DFT results

## AlNi4Ti5 (space group P4/mmm, #123)
r²SCAN+rVV10 results
cell volume per atom: 13.8 Å^3/atom

## AuBSe2 (space group I-42d, #122)
SevenNet-l3i5 (machine-learned potential) results
cell volume per atom: 19.8 Å^3/atom

## CoIr2W (space group Ama2, #40)
SevenNet-0 (machine-learned potential) results
cell volume per atom: 13.9 Å^3/atom

## C11H8BrN3O (space group P-1, #2), at 2 GPa
HSE06+D3 results
cell volume per atom: 9.6 Å^3/atom
experimental value: C11H8BrN3O (P-1) at ambient pressure: volume = 10.68 Å³/atom (120 K, diffraction)

## Cr2GeMo (space group Ama2, #40), -1% biaxial strain in the (010) plane
GGA-PBEsol results
cell volume per atom: 12.6 Å^3/atom

## Au2CdGa2La (space group P-3m1, #164), -1.5% uniaxial strain along [0001]
MACE-MPA-0 (machine-learned potential) results
cell volume per atom: 21.4 Å^3/atom

## AuTlI4 (space group C2/m), at 1 GPa
PET-MAD-S 1.6 (machine-learned potential) results
cell volume per atom: 38.3 Å^3/atom

## BaFeLaNbO6 (space group Cm, #8)
SevenNet-0 (machine-learned potential) results
cell volume per atom: 13.9 Å^3/atom